{"formula": "tetragonal Sc4Ru2LiCu", "sg": "P4/nmm", "case": "2/2 SL", "xc": "HSE", "formation energy per atom [eV/atom]": -0.5}
{"formula": "trigonal ZnCoPd6", "sg": "P-3m1", "case": "2/2 SL", "xc": "HSE", "remark": "doubtful: it includes the strain energy of another functional's geometry", "formation energy per atom [eV/atom]": -0.3}
{"formula": "monoclinic Ca2Sn4Se3S3", "sg": "P2/m", "case": "1/1 SL", "xc": "LDA", "remark": "doubtful: the gap is so narrow that the bands may be inverted", "electron band mass [m_0]": 0.14}
{"formula": "trigonal BaSrAt4", "sg": "P-3m1", "case": "1/1 SL", "xc": "PET-MAD-S 1.6+D3(BJ) (machine-learned potential)", "bulk modulus B [GPa]": 11}
{"formula": "cubic LAO", "measured": "LaAlO3 (perovskite, R-3c): formation enthalpy = -1801.6 kJ/mol (298 K)", "xc": "RPA@r2SCAN", "formation energy per atom [eV/atom]": -3.6}
{"formula": "CaBiSbO4", "sg": "C2/m", "case": "2 + 2 superlattice", "xc": "GGA-PBEsol", "Bi–neighbour distance averaged over the 3 closest atoms [Å]": 2.203, "Sb–neighbour distance averaged over the 3 closest atoms [Å]": 2.083}
{"formula": "cubic MnVFeSi", "sg": "F-43m", "case": "1/1 SL", "xc": "LDA", "remark": "not the ground state", "formation energy per atom [eV/atom]": -0.3}
{"formula": "orthorhombic VNi3", "sg": "Pmmn", "measured": "VNi3 (I4/mmm): volume = 11.31 Å³/atom (diffraction)", "xc": "PET-OMat-S (machine-learned potential)", "cell volume per atom [Å3/atom]": 11}